{"compound": "Sc6Ga2CN7", "space_group": "R-3m", "system": "middle pair", "method": "DFT-PBE", "defect–defect interaction energy (negative if attractive) [eV]": -0.170}
{"compound": "Zn₂CdS₃", "space_group": "P3m1", "system": "Al_{Zn} defect (site 2 of 4), 1 in 12", "method": "DFT-PBE", "a [Å]": 3.972, "c [Å]": 19.66, "average of the 4 shortest interatomic distances from the doping site [Å]": 2.323, "relative change in mean atomic volume [%]": 1.292}
{"compound": "marcasite FeTe2", "space_group": "Pnnm", "system": "Co substituting for Fe, 12.5% Co", "method": "DFT-PBEsol", "remark": "doubtful", "mean density of states in a window of roughly ±0.4 eV centred on EF [states/eV per atom]": 0.399}
{"compound": "CdTi₂", "space_group": "I4/mmm", "system": "(110) surface, 8.1 Å film", "method": "DFT-PBE", "E_vac − EF [eV]": 3.81}
{"compound": "ordered Ga₀.₆Al₀.₄N", "space_group": "R3m", "system": "neutral Va_{Al} defect (site 2 of 2), 40-atom cell, from the pure elements", "method": "SevenNet-l3i5 (machine-learned potential)", "energy of formation [eV]": 8.79}
{"compound": "BiSbSTe2", "space_group": "Pm", "system": "(010) surface, 14.7 Å film", "method": "PBE0@PBE", "CBM depth below vacuum [eV]": 3.94}
{"compound": "Ti12In2GaSn", "space_group": "P-6m2", "method": "PET-MAD-S 1.6 (machine-learned potential)", "ΔHf [eV/atom]": -0.27}
{"compound": "NiPtTi₂Si₂", "space_group": "P2₁/m", "system": "(010) surface, 7.4 Å film", "method": "DFT-PBE", "remark": "doubtful: it includes the strain energy of another functional's geometry", "surface energy per unit area [J/m²]": 2.37}
{"compound": "ZrHf₂Se₃Te₃", "space_group": "P3m1", "system": "neutral Va_{Te} defect (site 3 of 3), 36-atom cell", "method": "DFT (LDA)", "mean density of states in a window of roughly ±0.4 eV centred on EF [states/eV per atom]": 0.331}
{"compound": "4H-tin(IV) sulfide", "space_group": "P6₃mc", "system": "atomically thin sheet, 4 layers", "lab value": "SnS2 (P-3m1): electron affinity 4.16 eV (single crystal, 300 K, slight surface contamination, possible band bending, XPS and IPES)", "method": "r2SCAN+rVV10", "CBM depth below vacuum [eV]": 5.37}
{"compound": "LaIrP", "space_group": "I41md", "system": "(110) surface, 5.8 Å film", "method": "DFT-PBEsol", "average nearest-neighbour interatomic distance [Å]": 2.501, "geometric slab thickness excluding atomic radii [Å]": 4.156, "minimum atomic pair distance r_min [Å]": 2.270}
{"compound": "ScInO₃", "space_group": "P6₃/mmc", "system": "(10-10) surface, 9.0 Å film", "method": "DFT (LDA)", "theoretical energy gap [eV]": 1.29}
{"compound": "ordered PbS₀.₆Se₀.₄", "space_group": "R-3m", "system": "(11-20) surface, 4.2 Å film", "method": "DFT-PBEsol", "ionisation energy [eV]": 4.83}
{"compound": "Ga₅N₃As₂", "space_group": "Cm", "method": "DFT-PBE", "mean density of states in a window of roughly ±0.4 eV centred on EF [states/eV per atom]": 0.104}
{"compound": "Al4Te2SeS", "system": "sheet", "method": "DFT-PBEsol", "CBM depth below vacuum [eV]": 3.94}
{"compound": "Ba₂K₅Sb₃", "system": "thin (100)-oriented layer, about 9 Å thick (on the ordered crystal's own axes), with Na for the outermost K", "method": "DFT-PBEsol", "average nearest-neighbour interatomic distance [Å]": 3.436, "thickness d from the bottommost to the topmost atom [Å]": 6.087, "distance from a substituted site to the nearest host atom in the film [Å]": 3.345}
{"compound": "CuSe", "system": "(110) film, about 8 Å thick, with O for the outermost Se", "method": "DFT-PBEsol", "average nearest-neighbour interatomic distance [Å]": 2.029, "thickness d from the bottommost to the topmost atom [Å]": 4.565, "distance from a substituted site to the nearest host atom in the film [Å]": 1.893}
{"compound": "ordered PbSi₁.₅Ge₀.₅", "space_group": "P-6m2", "method": "PET-OMat-S (machine-learned potential)", "ΔHf [eV/atom]": 0.35}
{"compound": "NiBe₃", "space_group": "I4/mmm", "system": "(100) surface, 4.7 Å film", "method": "DFT-PBEsol", "surface energy per unit area [J/m²]": 2.56}
{"compound": "CaCl2-type calcium bromide", "system": "(001) surface, 10.8 Å film", "method": "DFT-HSE06", "ionisation energy [eV]": 7.28}
{"compound": "CuPt-ordered In₀.₅Ga₀.₅P", "space_group": "R3m", "lab value": "band gap 1.85 eV (CuPt-ordered, 298 K, ordered alloy, smallest gap observed)", "method": "PBE0@PBE", "theoretical energy gap [eV]": 2.10}
{"compound": "half-Heusler NiYSb", "lab value": "a = 6.312 Å (diffraction)", "method": "DFT-PBE", "a [Å]": 6.363, "density [g/cc]": 6.944, "average nearest-neighbour interatomic distance [Å]": 2.755, "mean interatomic distance between nickel and its 8 nearest neighbouring atoms [Å]": 2.755}
{"compound": "orthorhombic CuS", "space_group": "Cmcm", "system": "(001) surface, 21.9 Å film", "method": "PET-OMat-S (machine-learned potential)", "surface energy per unit area [J/m²]": 0.59}
{"compound": "ordered Mg₀.₅Hg₀.₅Se₀.₅Te₀.₂₅S₀.₂₅", "space_group": "Pm", "method": "DFT-r2SCAN", "average electron effective mass [m0]": 0.09}